Computed values

MoIr in I4_1/amd, spin polarization neglected by DFT-r2SCAN → crystallographic density D_x 16.14 g cm⁻³, cohesion energy 6.56 eV atom⁻¹, DOS at the Fermi level 0.853 per eV per atom
SrSc2IrO6 in P63/m by DFT-r2SCAN → enthalpy of formation -2.73 eV atom⁻¹
BiTa2S7 in P-1 by r2SCAN+rVV10 → crystallographic density D_x 6.03 g cm⁻³, energy above the convex hull of competing phases 90 meV per atom, cohesion energy 4.86 eV atom⁻¹
VSiSe3 in R-3 by r2SCAN+rVV10 → enthalpy of formation -0.72 eV atom⁻¹
Sr2YMn2FeO9 in P3 by r2SCAN+U → computed VBM–CBM gap 1.37 eV
half-Heusler TaIrGe by DFT-HSE06 → computed lowest direct bandgap 2.48 eV, computed band gap with SOC 1.58 eV; vs experiment: band gap = 1.64 eV (cubic half-Heusler (LiAlSi-type), ceramic, 300 K, UV-vis diffuse reflectance)
NiPd2Cu in P4/mmm by DFT-r2SCAN → net spin moment 0.33 μB per atom
CaRuSiO5 in C2/c by DFT-r2SCAN → net spin moment 0.00 μB per atom
Fe4In2O9 in P-3c1 by DFT-r2SCAN → rigidity modulus 71 GPa, Young's modulus E 189 GPa
Fe3V2O8 in Cmc2_1 by DFT-HSE06 → computed lowest direct bandgap 2.01 eV, crystallographic density D_x 4.79 g cm⁻³, energy above the convex hull of competing phases 28 meV per atom
LaYO3 in R-3 by DFT-r2SCAN → net spin moment 0.00 μB per atom
Ag2ZnRuO4 in P-1 by DFT-r2SCAN (remark: the magnetic order is undecided) → net spin moment 0.00 μB per atom
ScRuSn2 in Cmce by DFT-r2SCAN → average volume per atom 21.8 A^3/atom
BiTiOsO6 in P2_1, (101)-oriented surface by DFT-r2SCAN → surface energy γ 0.95 J/m2
SnSi5 in P4/nmm by DFT-r2SCAN → enthalpy of formation 0.31 eV atom⁻¹
L10 PtCd by DFT-r2SCAN → net spin moment 0.00 μB per atom
BaZnSbTe4 in P2/c by DFT-r2SCAN → crystallographic density D_x 5.28 g cm⁻³, cohesion energy 2.94 eV atom⁻¹
Co2TiIn in Fm-3m, double counting: fixed, bands: r2scan, kelvin: 600 by r2SCAN+DMFT at 600 K with a fixed double counting, paramagnetic → DMFT gap in the paramagnetic phase 0.0 eV, maximum persistent local magnetic moment along one axis in the paramagnetic state (DMFT) 0.50 μB
Ti4CO2 in Pnma by r2SCAN+rVV10 → crystallographic density D_x 5.16 g cm⁻³, energy above the convex hull of competing phases 52 meV per atom, cohesion energy 6.70 eV atom⁻¹, DOS at the Fermi level 0.38 per eV per atom
Mg3ZnO4 in P-6m2 by AFQMC on the volume (with the RPA's size correction) → AFQMC bulk modulus 131 GPa, AFQMC atomic volume 11.18 A^3/atom, AFQMC volume correction 1.0 %
LTO lanthanum copper oxide, transition: Néel by HSE06 fit to orders, Monte Carlo → Néel temperature from HSE06 energy mapping 209 K; vs experiment: Néel temperature = 300 K (approximate value)
Th4AgAs3 in Pm-3m by DFT-HSE06 → computed VBM–CBM gap 0.00 eV
Ti12Mn12N5 in F-43m, double counting: fixed, bands: r2scan, kelvin: 600 by r2SCAN+DMFT at 600 K with a fixed double counting, paramagnetic → DMFT gap in the paramagnetic phase 0.0 eV, mass enhancement m*/m from DFT+DMFT 1.42, DMFT-calculated electronic heat capacity coefficient per f.u. 79.4 mJ/(mol K²), maximum persistent local magnetic moment along one axis in the paramagnetic state (DMFT) 0.52 μB, largest single-axis instantaneous local moment from dynamical mean-field theory 2.03 μB
BiPtGaSe4 in Pnma, spin polarization neglected by r2SCAN+rVV10 → computed VBM–CBM gap 0.95 eV
Ca4SnBi4 in P2_12_12_1 by DFT-r2SCAN → enthalpy of formation -0.81 eV atom⁻¹
Lu2RuO6 in Pc by DFT-r2SCAN → enthalpy of formation -2.55 eV atom⁻¹
ScRhCu2 in P1, no spin by DFT-r2SCAN → crystallographic density D_x 7.93 g cm⁻³, cohesion energy 4.74 eV atom⁻¹, DOS at the Fermi level 0.316 per eV per atom
Mn2TiWO6 in P21/c by r2SCAN+U → highest magnetic moment on any atom 4.16 μB, saturation magnetic polarisation J_s 0.00 T, lowest energy among non-FM spin configurations, referenced to FM -59 meV per magnetic atom
PmScSiO5 in Pbca by DFT-r2SCAN (remark: 4f moments left out) → net spin moment 0.00 μB per atom
MgBeO2 in Pca21 by DFT-r2SCAN → average volume per atom 8.3 A^3/atom
AlV2F9 in P-3m1 by r2SCAN+U → average volume per atom 13.5 A^3/atom
CuRuO5 in P-1 by r2SCAN+rVV10 → crystallographic density D_x 5.28 g cm⁻³, energy above the convex hull of competing phases 35 meV per atom, cohesion energy 4.35 eV atom⁻¹, DOS at the Fermi level 0.24 per eV per atom